MoMnP in Pnma / r2SCAN / V/N: 13 Å³/atom
LiAgS in P4/nmm / r2SCAN / total magnetic moment per atom: 0.0 μB per atom
NaB2F7 in Pc, no. 7 / r2SCAN / incompressibility: 7 GPa
CsCoO2 in Pna2_1, no. 33, transition: Néel / r²SCAN+U fit to orders, Monte Carlo / Néel temperature TN from a fit to the energies of magnetic orderings: 683 K [observed: CsCoO2 (Cmce): Néel temperature 423.7 K (by muon-spin relaxation)]